Calculated properties

We ran r2SCAN meta-GGA on the rutile titania (100) surface in P4$_2$/mnm (d$_{slab}$ = 6.9 Å) and found that its ionization energy is 8.20 eV. As measured, TiO2 (P42/mnm) has an ionisation energy of 7.57 eV (single crystal, (001) face, UPS work function plus XPS valence-band edge). We ran HSE03 on the cubic ReSTe (001) surface in F$\bar{4}$3m (d$_{slab}$ = 10.2 Å) and found that its work function is 4.74 eV. When a neutral vacant lithium site (Vac$_{Li}$) (10-fold site) in monoclinic Li$_2$ZnSi$_3$ in Cm (24-atom cell, chemical potentials of the pure elements) is calculated with PW91 (remark: doubtful: it includes the strain energy of another functional's geometry), the defect formation energy is 0.82 eV. When Cu2O in Pn-3m is calculated with GLLB-SC, the calculated band gap is 1.15 eV. Measurements on Cu2O (Pn-3m) find a band gap of 2.17 eV (cubic cuprite, 4 K, optical spectroscopy). We ran DFT (PBE) on rhombohedral NbMoCN in R3m and found that its density of states within about 0.4 eV of the Fermi level is 0.421 states/eV per atom. We ran PBE0@PBE on the (11-20) surface of Al2O3 in R-3 (7.2 Å film) and found that its electron affinity is 2.88 eV. When Al2O3 (phase not stated) is measured, the electron affinity is 1.35 eV. When the orthorhombic ordered Cd$_{0.2}$Hg$_{0.8}$Se$_{0.8}$Te$_{0.2}$ (010) surface in Imm2 (d$_{slab}$ = 4.5 Å) is calculated with PBE+D3(BJ), the electron affinity is 4.23 eV. When the (11-20) surface of α-LiAlO2 in R-3m (7.0 Å film) is calculated with DFT (PBE), the ionization energy is 5.60 eV.